Simulation summary

tetragonal HgCdTe2 (P-4m2, no. 115), uniaxial strain ε = -2% along [100] by DFT (PBEsol) → unit-cell edge length c 6.577 Å, mass per unit volume 6.895 g/cm3, average nearest-neighbor distance ⟨dNN⟩ 2.809 Å, shortest Hg–neighbor distance in the first coordination shell 2.815 Å, longest Hg–X distance (X = first-shell neighbor) 2.818 Å, ⟨ε⊥⟩ 0.694 %
cubic NiSi2 (Fm-3m, no. 225) by CHGNet 0.3.0 (machine-learned potential) → cell volume per atom 13.1 Å³ per atom; vs expt.: volume 13.17 Å³/atom (diffraction)
tetragonal Ru2Ge3 by mBJ → me* 1.91 m_0
rock-salt InN (Fm-3m), -1.6% uniaxial strain along [001] by DFT (PBE) (remark: doubtful) → DOS near EF (about ±0.2 eV) 0.015 states/eV per atom